Simulation summary

r²SCAN+rVV10 gives GeH₂As₂O₈·H₂O (P1, No. 1) a volume of 11.0 Å³ per atom.

HSE06 gives As1 Bi1 Na6 (P6̄m2, No. 187) a volume of 27.8 Å³ per atom.

r2SCAN gives TmHf5NiSb2 (Amm2) a volume of 21.1 Å³ per atom.

r²SCAN+rVV10 predicts that Br5 Mn1 Tl3 (C2/c, No. 15) has a volume of 29.8 Å³ per atom.

r2SCAN predicts that D03 YMg₃ has a volume of 24.3 Å³ per atom.

r2SCAN gives Li1 N1 (Amm2, No. 38) (no spin) a volume of 9.0 Å³ per atom.

r²SCAN+rVV10 predicts that Cs1 I1 O5 Pd1 (Imma, No. 74) has a volume of 15.5 Å³ per atom.

PBEsol predicts that Na1 Nb1 O2 (P6₃/mmc, No. 194) has a volume of 10.8 Å³ per atom. In the lab, it shows a volume of 11.01 Å³/atom (diffraction).

PBE gives La1 Zn2 (Imma, No. 74) a volume of 22.6 Å³ per atom. In the lab, it shows a volume of 23.00 Å³/atom (diffraction).

HSEsol predicts that Ag1 Na1 Se2 Sn1 (P3̄m1, No. 164) has a volume of 25.5 Å³ per atom.

PBE gives Cu1 Ru2 (P3̄m1, No. 164) a volume of 13.4 Å³ per atom.

r2SCAN gives Ca(O2)2 (C2/m) a volume of 12.9 Å³ per atom.